{"formula": "rhombohedral Bi2Sb2Te3", "sg": "R-3m", "xc": "r2SCAN+rVV10", "mass per unit volume [g/cm³]": 7.37, "energy above the convex hull of competing phases [meV/atom]": 14, "cohesive energy [eV per atom]": 2.78, "D(E_F) [per eV per atom]": 0.02}
{"formula": "orthorhombic F3Y", "xc": "a fit to the RPA's screening (on r2SCAN's bands)", "screening wavenumber [Å⁻¹]": 1.50}
{"formula": "TlYS4", "sg": "I4/mcm", "xc": "HSE06 hybrid DFT", "computed min. direct gap [eV]": 2.84}
{"formula": "Ag5Ta3F20", "sg": "Cmm2", "xc": "HSE06 hybrid DFT", "formation energy from the elements [eV per atom]": -2.58}
{"formula": "cubic CaPtSn", "sg": "F-43m", "xc": "r2SCAN, for the best-conducting or the mean polarisation", "remark": "above a zero of ε1 at 2.20 eV that is too damped to count", "lowest plasmon energy for the most conductive or the average polarisation [eV]": 6.23}
{"formula": "orthorhombic Al2GaN3", "sg": "Cmc21", "xc": "r2SCAN meta-GGA", "formation energy from the elements [eV per atom]": -1.30}
{"formula": "trigonal CdSn4Te5", "sg": "P3m1", "xc": "r2SCAN+rVV10", "mass per unit volume [g/cm³]": 6.16, "energy above the convex hull of competing phases [meV/atom]": 21, "cohesive energy [eV per atom]": 3.05}
{"formula": "monoclinic NOTa", "sg": "P21/c", "observed": "NOTa (C2/m): smallest direct gap 2.59 eV (powder, optical)", "xc": "HSE06 hybrid DFT", "computed min. direct gap [eV]": 2.23}